Calculated properties

With r²SCAN, we obtain for Dy2InTl5 [I4/mmm, no. 139] a formation energy per atom of -0.34 eV/atom.
Calculations on AuCl4In [C2/c, no. 15] with r2SCAN+rVV10 yield a formation energy per atom of -1.00 eV/atom.
Calculations on Sc3Ni2PtBi3 [I-4m2] with r2SCAN+rVV10 yield a formation energy per atom of -0.81 eV/atom.
With r²SCAN, we obtain for I3LaLi2 [R-3m, no. 166] a formation energy per atom of -1.30 eV/atom.
Calculations on Ag3NaSe2 [P-3m1, no. 164] with r²SCAN yield a formation energy per atom of -0.35 eV/atom.
With vdW-DF-cx, we obtain for beta-stannous selenide a formation energy per atom of -0.45 eV/atom. Experimentally, it has a formation enthalpy of -94.5 kJ/mol (β, 298 K).
Calculations on PtSe6Ta2 [C2/m, no. 12] with r2SCAN+D4 yield a formation energy per atom of -0.79 eV/atom.
With optB86b-vdW, we obtain for AlBi2InSe6 [R3m, no. 160] a formation energy per atom of -0.49 eV/atom.
With r²SCAN, we obtain for layered perovskite calcium pyroniobate [P2_1, no. 4] a formation energy per atom of -3.20 eV/atom. As measured, Ca2Nb2O7 (P21) has a formation enthalpy of -3346 kJ/mol (298.15 K).
With PBEsol, we obtain for Al5NiZr [P4/mmm, no. 123] a formation energy per atom of -0.48 eV/atom.
With r2SCAN+rVV10, we obtain for As2Ge2MgSe2 [P-3m1, no. 164] a formation energy per atom of -0.48 eV/atom.
With HSE06, we obtain for AlCuTi2 [P4/mmm, no. 123] a formation energy per atom of -0.25 eV/atom.
With r2SCAN+D4, we obtain for GaF2 [Pc] a formation energy per atom of -2.48 eV/atom.
Calculations on AlMg2Pt2 [I4/mmm, no. 139] with r²SCAN yield a formation energy per atom of -0.81 eV/atom.
With r²SCAN, we obtain for B4Ca2Co3Ni [C222, no. 21] a formation energy per atom of -0.34 eV/atom.
Calculations on uranium boron carbide (UBC) [Cmcm, no. 63] with r²SCAN yield a formation energy per atom of -0.52 eV/atom.
With r²SCAN, we obtain for BiGaPd5 [P4/mmm, no. 123] a formation energy per atom of -0.38 eV/atom.
Calculations on Mg6N2PSb [Fm-3m, no. 225] with r²SCAN yield a formation energy per atom of -0.80 eV/atom.
With r2SCAN+rVV10, we obtain for NiSi5P4 [I-4] a formation energy per atom of -0.23 eV/atom.
With r²SCAN, we obtain for Ba2HfO6Ti [P4mm, no. 99] a formation energy per atom of -3.53 eV/atom.
With PBE, we obtain for AlY2Zn2 [Immm, no. 71] a formation energy per atom of -0.39 eV/atom.
With r2SCAN+rVV10, we obtain for Ir2Si2Sr [I4/mmm, no. 139] a formation energy per atom of -0.95 eV/atom.
With r2SCAN+rVV10, we obtain for CsIK2O [P6_3/mmc, no. 194] a formation energy per atom of -1.45 eV/atom.
With PBEsol, we obtain for Ca2CoH6Rh [Fm-3m, no. 225] a formation energy per atom of -0.57 eV/atom.